Formula & Space group & Case & Functional & Remark & Result & measured \\
\hline
Chevrel LiMo$_{6}$S$_{8}$ & - & - & LDA & doubtful & density of states within about 0.4 eV of the Fermi level 0.476 states/eV per atom & - \\
BN & P-6m2, no. 187 & - & PBEsol & doubtful: it includes the strain energy of another functional's geometry & formation energy -1.32 eV per atom & BN (hexagonal, P63/mmc): formation enthalpy = -253.9 kJ/mol (298 K) \\
ZrCuInBi & P4/nmm & +2% biaxial strain in the (001) plane & PBE & - & lattice constant a 4.256 Å; lattice constant c 9.604 Å; density 9.135 g/cm³; mean distance to the nearest neighbour 2.914 Å; shortest distance from Bi to its first shell of neighbours 2.790 Å; longest distance from Bi to its first shell of neighbours 3.069 Å & - \\
Ti$_{2}$PbGeO$_{6}$ & P4mm, no. 99 & - & LDA & - & formation energy -2.51 eV per atom & - \\
Sr2HfRuO6 & C2/m & +2% biaxial strain in the (001) plane, other dimensions held & PBE & - & magnetic moment 0.20 μB per atom & - \\
Fe2Ni3Ag3 & P4mm & - & PBE & - & formation energy 0.22 eV per atom & - \\
LuLaCO & R3m, no. 160 & - & PBEsol & - & volume 16.0 Å³ per atom & - \\
Cd2InVO6 & C2/m & +2% uniaxial strain along [001] & HSE06 & - & calculated smallest direct gap 2.587 eV & - \\
TiSnSe4 & - & sheet & PW91 & - & work function 5.75 eV & - \\
Li & Fm-3m, no. 225 & - & PBEsol & - & volume 20.1 Å³ per atom & volume = 21.35 Å³/atom (diffraction) \\
Al6AsP2Sb3 & Cm & +1.6% uniaxial strain along [001], other dimensions held & PET-OMAD-S (machine-learned potential) & - & energy relative to the unstrained cell 2.201 meV/atom; uniaxial stress, positive in tension 1.738 GPa & - \\
TaSnS$_{2}$Te$_{2}$ & - & 2D sheet & PBEsol & - & work function 4.93 eV & - \\
YbNaSe$_{2}$ & R-3m, no. 166 & - & PBE & - & lowest optical phonon at the zone centre (negative if imaginary) 102.4 cm⁻¹ & - \\
LuNbN2F2 & P-4m2 & - & revTPSS & - & calculated band gap 1.94 eV & - \\
In$_{6}$P$_{3}$As$_{2}$Sb & P-4m2, no. 115 & uniaxially strained by -3.6% along [110] & r2SCAN & - & calculated band gap 0.15 eV & - \\
Al$_{2}$LuYO$_{6}$ & P-3m1, no. 164 & - & SevenNet-0+D3(BJ) (machine-learned potential) & - & formation energy -3.39 eV per atom & - \\
K$_{10}$N$_{3}$I & P-6m2, no. 187 & uniaxially strained by +3.6% along [0001] & revPBE & - & volume 40.6 Å³ per atom & - \\
AlB7N8 & Pmm2 & - & r²SCAN+D3(BJ) & - & formation energy -1.16 eV per atom & - \\
SnIn$_{4}$Ag$_{5}$ & Cm, no. 8 & - & PET-OMat-S (machine-learned potential) & doubtful: it relaxed to a cell whose proportions differ from the given one's by over 8% & shear modulus (Hill average) 6.96 GPa; Young's modulus (Hill average) 20.00 GPa; Poisson's ratio (Hill average) 0.436; longitudinal speed of sound in a polycrystal 2.727 km/s; transverse speed of sound in a polycrystal 0.916 km/s; elastic Debye temperature 110.1 K & - \\
Al$_{2}$PBi & R-3m, no. 166 & (0001) in-plane biaxial strain of -2.4% & PBE & doubtful: it includes the strain energy of another functional's geometry & energy relative to the unstrained cell 15.66 meV/atom & - \\
W$_{3}$GePb$_{5}$ & Fmm2, no. 42 & - & PBE & - & volume 22.1 Å³ per atom & - \\
CaF2 & Fm-3m & +1% uniaxial strain along [001] & PBE & - & density 3.072 g/cm³; mean distance to the nearest neighbour 2.393 Å; shortest distance from Ca to its first shell of neighbours 2.393 Å; longest distance from Ca to its first shell of neighbours 2.393 Å; mean transverse strain -0.206 % & unstrained CaF2 (fluorite, Fm-3m): density = 3.2 g/cm³ (colorless) \\
TiZrO4 & Cmmm & on the lattice of HfZrO4 & SevenNet-0 (machine-learned potential) & - & lowest optical phonon at the zone centre (negative if imaginary) -269.5 cm⁻¹ & - \\
BaSrZr2O6 & P4/mmm & at 6 GPa & PBEsol+SOC & - & volume 13.9 Å³ per atom & - \\
Hg$_{4}$CdTe$_{5}$ & Imm2, no. 44 & - & r2SCAN & - & volume 35.5 Å³ per atom & - \\
hexagonal LiO & P63/mmc & - & LDA & doubtful & hole mass (harmonic mean over directions) 2.662 m_e & - \\
Al$_{2}$W$_{3}$Nb$_{3}$ & R32, no. 155 & - & r2SCAN & - & density of states within about 0.2 eV of the Fermi level 0.893 states/eV per atom & - \\
ScGaAl2N4 & Cm & - & PBE & - & bulk modulus 168 GPa & - \\
Nb$_{2}$S$_{3}$Se & P-3m1, no. 164 & 5% unlike-species pairs, P-3m1 ordering & PBE+D3(BJ) & doubtful & density of states within about 0.4 eV of the Fermi level 0.682 states/eV per atom & - \\
NbP & P-6m2 & - & optB88-vdW & - & volume 16.3 Å³ per atom & - \\
ScN & P6$_{3}$/mmc, no. 194 & - & LDA & - & density 3.821 g/cm³; mean distance to the nearest neighbour 2.114 Å; lattice constant a 3.661 Å; lattice constant c 4.416 Å; mean distance from the Sc site to its 4 nearest neighbours 2.137 Å & ScN (B1, Fm-3m): density = 4.21 g/cm³ \\
In$_{6}$Se$_{5}$S & - & 2D sheet, uniaxial Δa/a$_{0}$ = -1%, with a the shortest lattice vector & r2SCAN & - & electron effective mass 0.21 electron masses & - \\